Computed values

## C5H8LiNO4 in P1, #1
r2SCAN+rVV10 results
cell volume per atom: 8.0 A^3/atom
experiment: volume = 8.31 Å³/atom (143 K, diffraction)

## gold indium germanide (Au<sub>5</sub>InGe) in No. 123
r²SCAN results
cell volume per atom: 18.8 A^3/atom